Simulation summary

compound  symmetry  case  experimental value  method  remark  result
Cd₂OSe  I4̄2d  -  -  DFT-HSE06  -  computed widest DOS gap near the Fermi level EF 0.839 eV; computed HOMO-LUMO energy gap ΔEHL 0.839 eV
CrNa₂O₄Sc  P2/m  -  -  r2SCAN0  -  computed widest DOS gap near the Fermi level EF 5.869 eV; computed HOMO-LUMO energy gap ΔEHL 5.869 eV; largest local magnetic moment (spin contribution) 2.652 μB
O₄SnSr₂  P4₂/ncm  Ru-for-Sr substitution (Ru_Sr), 1 out of 8  undoped O4SnSr2 (Cmce): optical gap = 4.6 eV (roughly, at an unstated temperature, by optical absorption)  DD-r2SCANH  doubtful: the run may have ended in a false, metastable or unconverged electronic or spin state  computed widest DOS gap near the Fermi level EF 1.086 eV; computed HOMO-LUMO energy gap ΔEHL 0.000 eV; net spin magnetization integrated over the cell 2 μB; largest local magnetic moment (spin contribution) 1.717 μB
delafossite CuInO2  R-3m  -  -  HISS  -  computed widest DOS gap near the Fermi level EF 2.674 eV; computed HOMO-LUMO energy gap ΔEHL 2.674 eV
CsInBr3  R-3  neutral Br vacancy, 30-atom cell  -  DFT-HSE06  -  computed widest DOS gap near the Fermi level EF 0.537 eV; computed HOMO-LUMO energy gap ΔEHL 0.000 eV
ScVP2O8  C2/m  -  -  r2SCAN+D3(BJ)  -  computed widest DOS gap near the Fermi level EF 1.162 eV; computed HOMO-LUMO energy gap ΔEHL 1.025 eV
ordered In₀.₁₂₅Ga₀.₂₅Al₀.₆₂₅N  P4̄m2  neutral Ga on the Al site (Ga_Al) (site 2 of 2), 32-atom supercell  -  DFT-PBEsol  -  computed widest DOS gap near the Fermi level EF 2.377 eV; computed HOMO-LUMO energy gap ΔEHL 2.377 eV
anti-bixbyite Mg₃N₂  -  Pd-for-Mg substitution (Pd_Mg), 1 out of 24  undoped Mg3N2 (Ia-3): band gap = 2.8 eV  DFT-r2SCAN  doubtful  computed widest DOS gap near the Fermi level EF 1.071 eV
Mg₂MnO₃  C2/m  -  -  DFT (LDA)  -  computed widest DOS gap near the Fermi level EF 0.816 eV; computed HOMO-LUMO energy gap ΔEHL 0.816 eV
hexagonal Ga₂S₃  P6₁  -  Ga2S3 (Cc): band gap = 2.8 eV  B3LYP  -  computed widest DOS gap near the Fermi level EF 2.956 eV; computed HOMO-LUMO energy gap ΔEHL 2.956 eV
beta-GaSe  P63/mmc  Pt substituting for Se, 1 in 16  undoped GaSe (P63/mmc): band gap = 2.0 eV  r2SCAN+D3(BJ)  -  computed widest DOS gap near the Fermi level EF 1.006 eV; computed HOMO-LUMO energy gap ΔEHL 1.006 eV
ordered Mg₀.₄Cd₀.₆S  Imm2  neutral S vacancy (V_S) (next to 3 Cd and 1 Mg), 30-atom supercell  -  DFT-PBEsol  -  computed widest DOS gap near the Fermi level EF 1.981 eV; computed HOMO-LUMO energy gap ΔEHL 1.981 eV
BaGe₂P₂  P4₂mc  Ca-for-Ba substitution (Ca_Ba) (14-fold site), 1 out of 8  -  SOGGA  -  computed widest DOS gap near the Fermi level EF 0.440 eV; computed HOMO-LUMO energy gap ΔEHL 0.440 eV
6H-ZnS  P63mc  -  band gap = 3.84 eV (6H)  DFT (LDA)  -  computed widest DOS gap near the Fermi level EF 1.913 eV; computed HOMO-LUMO energy gap ΔEHL 1.913 eV
GaLi₂Se₄Tl  I4̄  neutral Ga vacancy (V_Ga), 64-atom supercell  -  DFT-HSE06  -  computed widest DOS gap near the Fermi level EF 0.867 eV; computed HOMO-LUMO energy gap ΔEHL 0.867 eV; net spin magnetization integrated over the cell 1 μB; largest local magnetic moment (spin contribution) 0.169 μB
AlF₅KRb  Pmmm  Tl-for-K substitution (Tl_K), 1 out of 4  -  HISS+SOC  -  computed widest DOS gap near the Fermi level EF 6.878 eV; computed HOMO-LUMO energy gap ΔEHL 6.878 eV